Computed values

Ag2CdGeTe2Se2 (C2) | G0W0 from r2SCAN (with r2SCAN's spin-orbit coupling added) | calculated least direct gap by G0W0 with spin-orbit coupling: 0.53 eV | calculated excess of the least direct gap over the band gap by G0W0 with spin-orbit coupling: 0.00 eV
RhPb2 (I4/mcm) | DFT (r2SCAN) | energy of formation: -0.11 eV per atom
beta-diarsenic tritelluride (R-3m) | HSE06+D3 | energy of formation: 0.00 eV per atom [lab value: As2Te3 (monoclinic, C2/m): formation enthalpy -37.7 kJ/mol (298.15 K)]
LiRu2B2 (P4/mbm), (100) facet | DFT (r2SCAN) | adsorption energy of whole H2O in r2SCAN: -0.85 eV
beryllium arsenide (Ia-3), NM calculation | DFT (r2SCAN) | density: 3.95 g/cm³ | cohesive energy: 3.57 eV/atom
brucite-type manganese dihydroxide | r2SCAN+U+rVV10 | volume: 8.8 Å³ per atom [lab value: volume 8.20 Å³/atom (300 K, diffraction)]
Zn8Ga15RuO32 (R-3m) | r2SCANh | volume: 10.3 Å³ per atom
TiTaRu2 (Fm-3m), compare: mixture | RPBE | band gap in RPBE: 0.00 eV
trigonal caesium bismuth bromide | r2SCAN+rVV10 | share of the equilibrium shape on {0001}: 33.8 %
RhSbAs (P21/c) | DFT (r2SCAN) | electronic permittivity by r2SCAN: 25.39
Y4GeSe3 (I4/mmm) | DFT-PBEsol | energy of formation: -1.72 eV per atom
CeB2C2 (P4/mbm) | DFT (r2SCAN) | volume: 11.1 Å³ per atom [lab value: volume 11.19 Å³/atom (diffraction)]
CsSbSe2 (P21/c) | r2SCAN+rVV10 | bulk modulus: 19 GPa
La3Bi3O11 (Pn-3) | hybrid DFT (HSE06) | calculated band gap: 0.00 eV
MgSn2O3 (Pnma) | DFT (r2SCAN) | volume: 15.7 Å³ per atom
BiCd2O2(AsO4) (Cmc21) | DFT (r2SCAN) | volume: 14.2 Å³ per atom
ZnGeTeO6 (P312) | hybrid DFT (HSE06) | calculated band gap: 3.93 eV
AgAl3As2Se2 (P-4m2), (001) facet | the study of adsorption in HSE06+D4 (starting from r2SCAN's structures) | adsorption energy of H by HSE06+D4: 1.61 eV
AgZnInSe3 (Cm) | hybrid DFT (HSE06) | volume: 26.5 Å³ per atom
luzonite-type In0.75Ga0.25As (P-43m), (100) facet | RPBE (remark: on (100), C nearest to In, O to As and In) | energy of CO2's fragments side by side in RPBE: 1.76 eV
MgPtIn (F-43m) | DFT (r2SCAN) | energy of the cheapest swap of two unlike atoms: 0.22 eV
cubic Cs3AlF6 (Fm-3m) | r2SCAN+rVV10 | energy of formation: -3.46 eV per atom
Ag4Sn (I4/m) | r2SCAN+rVV10 | bulk modulus: 101 GPa
VAsO4 (Pbcn) | DFT (r2SCAN) | volume: 12.8 Å³ per atom
Sr3Ga2O6 (I4/mmm) | hybrid DFT (HSE06) | calculated least direct gap: 3.60 eV | calculated band gap with spin-orbit coupling: 2.89 eV
MgInGaO4 (R3m) | hybrid DFT (HSE06) | net moment: 0.00 μB per atom
In2Al4O9 (P-3c1) | DFT (r2SCAN) | density: 5.42 g/cm³ | energy above competing phases: 79 meV/atom | cohesive energy: 5.73 eV/atom
LaRh3Ga2 (P6/mmm), neutral Rh vacancy | DFT (r2SCAN) | change of the net moment by a vacancy: 0.00 μB
KCoN (P21/c) | DFT (r2SCAN) | volume: 18.4 Å³ per atom
gadolinium oxyselenide (P-3m1) | DFT (r2SCAN) | density: 7.83 g/cm³ | energy above competing phases: -105 meV/atom | cohesive energy: 6.59 eV/atom
thorium(IV) silicate (I41/amd) | hybrid DFT (HSE06) | calculated band gap: 6.99 eV
BaCuScS3 (Cmcm), gap: HSE06, wavelength: 589, thickness: 500 | DFT (r2SCAN) | calculated Kane energy of the transition across the least direct gap: 0.01 eV